Simulation summary

1. rock salt strontium sulfide [Fm3̄m, cubic], uniaxially strained by +2% along [001]: PET-MAD-S 1.6 (machine-learned potential) (remark: without LO-TO splitting) highest zone-center phonon 194 cm-1 [observed: unstrained SrS (NaCl type, Fm-3m): zone-centre TO phonon = 194 cm⁻¹]
2. cubic strontium titanate, +2% strain along the [001] axis, no transverse cell relaxation: GGA-PBE (remark: without LO-TO splitting) highest zone-center phonon 500 cm-1 [observed: unstrained SrTiO3 (cubic perovskite, Pm-3m): highest zone-centre phonon = 546.1 cm⁻¹ (single crystal, 300 K, FTIR reflectivity)]
3. ZrTiN2 [P4/mmm], +0.5% uniaxial strain along [001]: PET-OMat-S (machine-learned potential) (remark: without LO-TO splitting) highest zone-center phonon 538 cm-1
4. hexagonal cadmium sulfide: MACE-MPA-0 (machine-learned potential) (remark: without LO-TO splitting) highest zone-center phonon 274 cm-1 [observed: CdS (F-43m): highest zone-centre phonon = 246 cm⁻¹ (film, 4.1 nm, 100 K, in situ resonant Raman)]